According to HSE06, Al substituting for Si (6-fold site) in SrAu3Si2 in P-1 (1 in 8) has a mean density of states in a window of roughly ±0.4 eV centred on EF of 0.299 states/eV per atom.
At the OFR2 level, CuNiV2O7 in Cc shows a magnetic moment per atom of 0.3 μB per atom.
Measurements on CuSbS2 (Pnma) find a band gap of 1.4 eV (powder, diffuse reflectance). At the optB86b-vdW level, chalcostibite CuSbS2 in Pnma shows a calculated maximum bandgap in the neighbourhood of the Fermi energy of 0.755 eV and a calculated energy gap between occupied and unoccupied states of 0.755 eV.
According to r²SCAN+D3(BJ), a sheet of InGaSTe in R3m (3 layers) has a cleavage energy of 0.3 J/m².
At the PET-OMat-S (machine-learned potential) level, Zr4NiGa in P4/mcc shows a volume of 19 Å3/atom.
At the r²SCAN level, a neutral Y vacancy (next to 3 In, 3 Sn and 2 Y) in Y10In3Sn3 in P-62m (32-atom cell) shows a mean density of states in a window of roughly ±0.4 eV centred on EF of 0.847 states/eV per atom.
At the MS2 level, V3MoGe8 in Immm (remark: doubtful: it includes the strain energy of another functional's geometry) shows an enthalpy of mixing ΔH_mix from the I4/mmm end members MoGe2 and VGe2 of -2.059 meV/atom.
At the PET-MAD-S 1.6+D3(BJ) (machine-learned potential) level, Cd4HgS2Se3 in R3m (remark: without LO-TO splitting) shows a highest Γ-point phonon frequency of 286 cm⁻¹.
According to r²SCAN+SOC, a (010) slab of SrInClBr2 in P21/m (9.4 Å slab) has a calculated band-gap energy of 3.7 eV.
At the GGA-PBEsol level, a selenium substitutional on bismuth in Sc2SbBi in Pbcm (1 out of 8) shows a substitutional energy of -1.7 eV.
According to GGA-PBEsol, Co2AgCu in R3m (remark: without LO-TO splitting) has a highest Γ-point phonon frequency of 305 cm⁻¹.
At the HSE06 level, a (001) slab of perovskite CaRuO3 (7.9 Å slab) (remark: doubtful) shows a WF of 4.4 eV.
According to GGA-PBEsol, a slab cut parallel to the (110) plane of PbSbO2I (thickness ≈ 11 Å, indices referred to the ordered cell, Cl substituted for the outermost I) has an average distance from each atom to its closest neighbor of 2.289 Å, a thickness between the outermost atoms of 11.10 Å and a nearest-neighbour distance from a substitution site to the rest of the slab of 2.687 Å.
According to GGA-PBEsol, a (001) slab of Hf5C4N in I4/m (6.9 Å slab) has a surface energy per unit area of 1.9 J/m².
At the r²SCAN+rVV10 level, N substituting for O (next to 2 Al and 1 As) in AlAsO4 in Cmmm (1 in 32) shows a total spin moment per cell of 1 μB and a largest on-site spin moment of 0.666 μB.
According to PET-MAD-S 1.6 (machine-learned potential), Hf2Ta3Sb4 in Cm has a volume of 22 Å3/atom.
According to vdW-DF2, a thallium substitutional on gallium (4-fold site) in Sr2Rh4ZnGa3 in C222 (1 out of 9) has a mean density of states in a window of roughly ±0.4 eV centred on EF of 0.364 states/eV per atom.
At the MACE-MPA-0 (machine-learned potential) level, a carbon substitutional on nitrogen in anti-ReO3-type Na3N (1 out of 8) shows a substitutional energy of 2.7 eV.
According to TM, a boron substitutional on germanium in clinopyroxene MgGeO3 (1 out of 8) has a total spin moment per cell of 1 μB and a largest on-site spin moment of 0.630 μB.
At the GGA-PBEsol level, Ba2YPdO6 in Fm-3m (remark: doubtful: the average over energy may be far from the value at the Fermi level itself, and can even change the other way) shows a mean density of states in a window of roughly ±0.4 eV centred on EF of 0.711 states/eV per atom.
At the r²SCAN+SOC level, a (101) slab of Nb4ZnSi in P4/mcc (3.9 Å slab) shows a calculated band-gap energy of 0.0 eV.
According to optB88-vdW, PdTa2Te6 in C2/m has a mean density of states in a window of roughly ±0.4 eV centred on EF of 0.300 states/eV per atom.
At the r²SCAN level, Ga6P3As2Sb in Cm shows a calculated maximum bandgap in the neighbourhood of the Fermi energy of 0.701 eV and a calculated energy gap between occupied and unoccupied states of 0.701 eV.
According to r²SCAN+rVV10, PtGaSi in P4/nmm has a volume of 16 Å3/atom.
According to r²SCAN, Na substituting for Zr in HfZrAsP in P63mc (1 in 8) (remark: doubtful) has a substitutional energy of 2.5 eV.
According to r²SCAN+rVV10, a cobalt substitutional on iridium (site 2 of 2) in TaIr in Pmma (1 out of 12) has a mean density of states in a window of roughly ±0.4 eV centred on EF of 0.746 states/eV per atom.
At the r²SCAN level, a neutral Si-on-Pd antisite in HfPd2Si2 in I4/mmm (25-atom cell, from the pure elements) shows a formation energy of 1.8 eV.
According to MS-PBEl, Sc3Ta2NbC6 in C2/m (remark: doubtful: it includes the strain energy of another functional's geometry) has a formation energy from the elements of -0.7 eV per atom.
According to r²SCAN+D3(BJ), a 2D form of Hf3TiS4Se4 in Pm (2 monolayers) has a directional harmonic mean hole mass ⟨1/mh*⟩⁻¹ of 0.205 m0.
At the GGA-PBEsol level, a (110) film of RuPtNi2Al2 (about 8 Å thick) shows a WF of 4.9 eV.
At the rev-vdW-DF2 level, GaAlS2Se in Cmc21 shows an electron band mass of 0.21 m0.
In experiments on bulk PbO2 (β, P42/mnm), the optical gap is 1.7 eV. According to GGA-PBEsol, a (100) slab of PbO2 in Pnnm (12.5 Å slab) has a calculated band-gap energy of 0.3 eV.